We ran GFN1-xTB (tight binding) on tetragonal ordered In0.8Ga0.2N (#87) and found that its shear modulus (Hill average) is 69.74 GPa, its Young's modulus (Hill average) is 174.8 GPa, its elastic constant C11 is 244.3 GPa, its elastic constant C12 is 67.24 GPa, its elastic constant C13 is 43.97 GPa and its elastic constant C33 is 264.6 GPa. When B6As5Sb (Cm) (+2% biaxial strain in the (001) plane) is calculated with HSE12s, the calculated smallest direct gap is 1.591 eV. We ran r²SCAN+D3(BJ) on tetragonal Bi3O2S3 (#139) (P = 3 GPa) and found that its volume is 19.7 Å³ per atom. In the lab, Bi3O2S3 (I4/mmm) at ambient pressure shows a volume of 20.31 Å³/atom (diffraction). We ran r2SCAN on tetragonal Au4Ti (#87) and found that its density of states within about 0.2 eV of the Fermi level is 0.649 states/eV per atom.